DFT results

When ordered Cd$_{0.1}$Hg$_{0.1}$Zn$_{0.8}$Se$_{0.6}$Te$_{0.4}$ (C2) is calculated with DFT-PBEsol, the V/N is 25.6 Å³ per atom.
When the indium telluride In$_7$Te (Fm$\bar{3}$m) (under uniaxial strain of +0.75% in the [110] direction) is calculated with DFT-PBEsol (remark: doubtful: the k-mesh, or the interpolation on it, may be too coarse), the V/N is 26.7 Å³ per atom.
We ran WC on hafnium germanate (Cmmm) and found that its V/N is 11.0 Å³ per atom. Measurements on HfGeO4 (I41/a) find a volume of 10.34 Å³/atom (diffraction).
When C$_{20}$H$_{18}$ (C2) (+2.4% (001) biaxial strain) is calculated with r2SCAN+D3(BJ), the V/N is 8.9 Å³ per atom. Experimentally, unstrained C20H18 (C2) has a volume of 9.16 Å³/atom (130 K, diffraction).
We ran DFT-PBEsol on the manganese silicide Mn$_{23}$Si$_6$ (Fm$\bar{3}$m) (at 1.5 GPa) and found that its V/N is 11.3 Å³ per atom.
When the platinum silicide Pt$_2$Si$_3$ (P6$_3$/mmc) (+2% (10$\bar{1}$0) biaxial strain) is calculated with SevenNet-l3i5 (machine-learned potential), the V/N is 16.3 Å³ per atom.
When Ca4N2HBr (R-3m) is calculated with SCAN, the V/N is 18.1 Å³ per atom.
We ran DFT-PBEsol on MgCu₂SiTe₄ (No. 38) and found that its V/N is 27.4 Å³ per atom.
We ran DFT-r2SCAN on Mg3Y4Ga (P4/mmm) (+1.5% biaxial strain in the (001) plane) and found that its V/N is 26.6 Å³ per atom.
We ran DFT-HSE06 on Li$_2$AgPSe$_4$ (I$\bar{4}$2m) and found that its V/N is 23.3 Å³ per atom.
We ran DFT-HSE06 on ZrLuNO$_2$ (I2$_1$2$_1$2$_1$) (at 8 GPa) and found that its V/N is 12.5 Å³ per atom.
We ran SevenNet-0 (machine-learned potential) on the nickel germanide NiGe$_4$ (P3$_1$21) and found that its V/N is 17.3 Å³ per atom.
When InN (F-43m) (at 15 GPa) is calculated with optB86b-vdW, the V/N is 14.4 Å³ per atom. In the lab, InN (P63mc) at ambient pressure shows a volume of 15.39 Å³/atom (diffraction).
When lanthanum monogermanide (F$\bar{4}$3m) is calculated with PET-MAD-S 1.6 (machine-learned potential), the V/N is 40.4 Å³ per atom. Measurements on LaGe (Cmcm) find a volume of 26.46 Å³/atom (diffraction).
We ran DFT-HSE06 on ordered Na$_{0.5}$K$_{2.5}$P (P3m1) and found that its V/N is 33.7 Å³ per atom.
We ran Tersoff (force field) on zinc oxide and found that its V/N is 11.8 Å³ per atom. When it is measured, the volume is 11.90 Å³/atom (293 K, diffraction).
We ran rigid-ion Morse (force field) on cubic barium zirconate (Pm$\bar{3}$m) (-3% (110) biaxial strain) and found that its V/N is 14.2 Å³ per atom. In the lab, unstrained BaZrO3 (Pm-3m) shows a volume of 14.73 Å³/atom (diffraction).
We ran GFN1-xTB (tight binding) on intermetallic Nb$_7$Mo (P4/mmm) (-1.5% (110) biaxial strain) and found that its V/N is 18.3 Å³ per atom.
When the strontium lanthanum aluminum germanide SrLa$_2$Al$_2$Ge$_4$ (P$\bar{1}$) (ordered C2/m structure) is calculated with PET-MAD-S 1.6 (machine-learned potential), the V/N is 23.8 Å³ per atom.
When the magnesium aluminum phosphide MgAl$_2$P$_2$ (P6$_3$/mmc) is calculated with MS1, the V/N is 19.6 Å³ per atom.
When wurtzite-stannite HgCu$_2$GeS$_4$ (Pmn2$_1$) (at 8 GPa) is calculated with DFT-PBEsol, the V/N is 17.9 Å³ per atom. As measured, HgCu2GeS4 (I-42m) at ambient pressure has a volume of 19.84 Å³/atom (diffraction).
We ran DFT-r2SCAN on Pb3ZnS4 (R-3m) and found that its V/N is 23.8 Å³ per atom.
We ran DFT-HSE06 on TcPt3O6 (Cmmm) (-1.5% biaxial strain in the (010) plane) and found that its V/N is 10.9 Å³ per atom.
We ran DFT-PBEsol on CdZn$_2$CuLa$_3$Si$_2$ (Amm2) and found that its V/N is 21.4 Å³ per atom.
When tetragonal SrTiO3 (I4/mcm) (+1.5% biaxial strain in the (110) plane) is calculated with rigid-ion Morse (force field) (remark: doubtful), the V/N is 12.3 Å³ per atom. Experiment gives unstrained SrTiO3 (I4/mcm) a volume of 11.84 Å³/atom (diffraction).
We ran MACE-MPA-0 (machine-learned potential) on Nb8Ni3Pt (C2/m) and found that its V/N is 16.1 Å³ per atom.
When ZnNa$_2$GeTe$_4$ (I$\bar{4}$) is calculated with DFT-HSE06, the V/N is 34.1 Å³ per atom.
When the hafnium platinum selenide HfPt$_2$Se$_6$ (C2/m) is calculated with r2SCAN+rVV10, the V/N is 23.0 Å³ per atom.
When lead cobalt tungstate (C2/m) is calculated with DFT-PBEsol, the V/N is 12.4 Å³ per atom.
When Li$_2$Pb$_2$STeF$_2$ (P4mm) is calculated with r2SCAN+rVV10, the V/N is 19.6 Å³ per atom.
When intermetallic ScTiCu$_4$Ga$_2$ (P4/mmm) is calculated with DFT-PBEsol, the V/N is 14.3 Å³ per atom.
When ordered PbZnSe$_{0.5}$Te$_{1.5}$ (P3m1) is calculated with DFT-PBEsol, the V/N is 33.9 Å³ per atom.